DFT results

* low-temperature tetragonal MgTi2O4: r²SCAN average volume per atom 10.9 Å3/atom
* hexagonal cadmium sulfide: r²SCAN+rVV10 average volume per atom 25.0 Å3/atom [experiment: volume = 25.12 Å³/atom (diffraction)]
* Ca4PtSn3 [P4/mmm, #123]: PBEsol average volume per atom 25.2 Å3/atom
* MnTaN [P4/nmm, #129]: r²SCAN average volume per atom 11.6 Å3/atom
* Hf2OsZn [P4/mmm, #123]: r²SCAN average volume per atom 17.4 Å3/atom
* Ta6CN2 [P-31m, #162]: r²SCAN+rVV10 average volume per atom 13.3 Å3/atom
* Y6C2N [C2/m]: r²SCAN+rVV10 average volume per atom 22.1 Å3/atom
* Tl2ZnSnO6 [Ibca, #73]: r²SCAN average volume per atom 13.3 Å3/atom
* Zr3P [P42/n]: r²SCAN average volume per atom 19.7 Å3/atom
* Ta3CoB5 [R32, #155]: r²SCAN average volume per atom 9.8 Å3/atom
* SrLa4AcGa5HfO18 [P1, #1], ISPIN = 1: r²SCAN average volume per atom 12.2 Å3/atom
* NaMgZnAlS4 [P-42c, #112]: r²SCAN average volume per atom 21.9 Å3/atom
* Ti2Ta5V2Ge3C6 [P-6m2, #187]: r²SCAN average volume per atom 12.4 Å3/atom
* orthorhombic MgGeN2 [Pna21]: r²SCAN average volume per atom 11.8 Å3/atom
* Er2RuIr [P4/mmm, #123]: r²SCAN average volume per atom 18.9 Å3/atom
* YCoSi [Pnma, #62]: r²SCAN average volume per atom 16.8 Å3/atom
* HfTi4C5 [I4/mmm]: r²SCAN average volume per atom 10.7 Å3/atom
* Ta8CoSi3 [P4/nnc, #126]: r²SCAN average volume per atom 15.9 Å3/atom
* Hf5Si3N [P63/mcm, #193]: PBEsol average volume per atom 15.9 Å3/atom
* YHf2Zr6Al3 [P4mm, #99]: r²SCAN average volume per atom 21.4 Å3/atom
* Zr6Al2O [Fm-3m, #225]: r²SCAN average volume per atom 19.2 Å3/atom
* Lu2Hf4Ga3N3 [Cmcm, #63]: r²SCAN average volume per atom 16.1 Å3/atom
* NdPtAl [Pnma, #62]: r²SCAN average volume per atom 20.9 Å3/atom
* Nb3N2 [Immm, #71]: r²SCAN+rVV10 average volume per atom 12.3 Å3/atom
* W2Co3Ge [P63/mmc, #194]: r²SCAN average volume per atom 12.3 Å3/atom
* Na2FeAlO4 [P41, #76]: r²SCANh average volume per atom 13.1 Å3/atom
* V6CN2 [P312]: r²SCAN+rVV10 average volume per atom 10.4 Å3/atom
* Cd6OS5 [P-4m2, #115]: r²SCAN+rVV10 average volume per atom 23.2 Å3/atom
* YScO3 [R3c]: r²SCAN average volume per atom 12.8 Å3/atom
* B2 iron monoaluminide, ISPIN = 1: r²SCAN average volume per atom 11.5 Å3/atom [experiment: FeAl (Pm-3m): volume = 12.32 Å³/atom (diffraction)]
* LaCo11Al2 [I-42m, #121]: r²SCAN average volume per atom 13.0 Å3/atom
* V4Ga2C [Fd-3m, #227]: r²SCAN average volume per atom 12.3 Å3/atom